Simulation summary

Ga6InAs7 (space group R3m) by GW (G₀W₀@r2SCAN) => computed direct gap Eg,dir 1.132 eV
Al5GaP4Sb2 (space group Cm), constrained to the GaAl5P4As2 lattice by DFT (LDA) => computed direct gap Eg,dir 0.546 eV
W2CdSrO8 (space group I-4) by DFT-HSE06 => computed direct gap Eg,dir 4.623 eV
SrKCO3F (space group P-6m2) by GW (G₀W₀@PBE) => computed direct gap Eg,dir 6.801 eV; vs experiment: optical gap 6.36 eV (single crystal, UV transmission cut-off wavelength)
post-perovskite magnesium metagermanate, at 8 gigapascals by DFT-r2SCAN => computed direct gap Eg,dir 4.009 eV; vs experiment: MgGeO3 (Pbca) at ambient pressure: optical gap 5.68 eV (polycrystal, 295 K, diffuse reflectance)
CsHSb2MoO9 (space group P2_1/c), constrained to the CsHP2MoO9 lattice by DFT-r2SCAN => computed direct gap Eg,dir 2.638 eV
ordered ZnS0.5Te0.5 (space group I-42d) by evGW0@r2SCAN => computed direct gap Eg,dir 2.885 eV
lithium orthovanadate (Li3VO4) (space group C2/m) by GW (G₀W₀@r2SCAN) => computed direct gap Eg,dir 2.442 eV; vs experiment: Li3VO4 (Pmn21): optical gap 3.87 eV (single crystal, UV-visible transmission edge)
CuMn2InS4 (space group I-42m) by DFT-HSE06 => computed direct gap Eg,dir 2.394 eV, hole effective mass mh* harmonically averaged over directions 1.502 mₑ, maximum spin magnetic moment on a single atom 4.428 Bohr magnetons
TaBiBa2O6 (space group C2/m), (010) biaxial strain, ε = -3% by CAM-B3LYP => computed direct gap Eg,dir 6.441 eV; vs experiment: TaBiBa2O6 (R-3): band gap 3.2 eV (film, 40 nm, optical absorption)
C4H6N2S2Ge (space group Pmmn), constrained to the C4H6N2S2Sn lattice by HSE06+D3 => computed direct gap Eg,dir 4.567 eV
Be3Pb3S2Se4 (space group Cm), uniaxially strained by -0.75% along [010] by DFT-HSE06 => computed direct gap Eg,dir 2.072 eV, median optical excitation energy 5.217 eV